r2SCAN gives wurtzite boron phosphide [P6_3mc] (under biaxial strain of -0.5% in the (0001) plane) (remark: without LO-TO splitting) a highest zone-center phonon frequency of 827 cm⁻¹. In experiments on unstrained BP (zinc blende, F-43m), the highest zone-centre phonon is 794 cm⁻¹ (300 K, Raman scattering).
PBE predicts that PtPdSn2 [P-3m1] (remark: without LO-TO splitting) has a highest zone-center phonon frequency of 196 cm⁻¹.
PET-MAD-S 1.6 (machine-learned potential) predicts that Ca3SiO [Pm-3m] (remark: without LO-TO splitting) has a highest zone-center phonon frequency of 355 cm⁻¹.
PBE predicts that MgGeO3 [R32] (remark: without LO-TO splitting) has a highest zone-center phonon frequency of 684 cm⁻¹. When MgGeO3 (R-3) is measured, the highest zone-centre phonon is 722 cm⁻¹ (powder, Raman and infrared spectroscopy).